PW91 gives CsKMoF6 (F-43m) a magnetic moment of 0.22 μB/atom.
PBE+U gives orthorhombic Sr4Fe6MoO16 (#42) a magnetic moment of 0.00 μB/atom.
r²SCAN gives cubic cobalt (#225) a magnetic moment of 1.83 μB/atom. Experimentally, Co (Fm-3m) has a saturation moment per atom of 1.7 μB (fcc, bulk phase value).
PBE+U gives rhombohedral SrMn2Sb2O7 (#155) a magnetic moment of 0.67 μB/atom.
GGA-PBE gives tetragonal La2FeAlO6 (#123) a magnetic moment of 0.25 μB/atom.
r²SCAN predicts that trigonal WVSe3Te (#156) has a magnetic moment of 0.16 μB/atom.
GGA-PBEsol predicts that B2 CoFe (Pm-3m) (-1% uniaxial strain along [110]) has a magnetic moment of 2.22 μB/atom. Experimentally, unstrained CoFe (Pm-3m) has a saturation moment per atom of 2.5 μB (0 K).
GGA-PBE gives hexagonal LaCrGe3 (#194) (alternating spin-up and spin-down (10-10) planes) a magnetic moment of 0.00 μB/atom. As measured, LaCrGe3 (hexagonal, P63/mmc) has a saturation moment per atom of 0.25 μB.
GGA-PBEsol gives cubic ordered Ta0.5Nb0.5Co2 (#216) (uniaxial strain ∥ [001]: +2%) a magnetic moment of 0.14 μB/atom.
LDA predicts that FeSi-type manganese monosilicide ((001) plane strained biaxially by +0.5%) has a magnetic moment of 0.40 μB/atom. In the lab, unstrained MnSi (P213) shows a saturation moment per atom of 0.2 μB (magnetization measurement).
PBE+D2 predicts that a 2D sheet of H2MnO2 has a magnetic moment of 1.00 μB/atom.
GGA-PBEsol predicts that Co6Pd (C2/m) (+2.4% biaxial strain in the (001) plane, other dimensions held) has a magnetic moment of 1.49 μB/atom.
revPBE predicts that HfVO4 (P4/mmm) (at 12 GPa) has a magnetic moment of 0.17 μB/atom.
PW91 predicts that tetragonal Mn2CuAgIn8 (#89) has a magnetic moment of 0.01 μB/atom.
revPBE predicts that orthorhombic ScFePd (#74) has a magnetic moment of 0.72 μB/atom.
GGA-PBE gives cubic Fe14CoNi (#221) a magnetic moment of 2.25 μB/atom.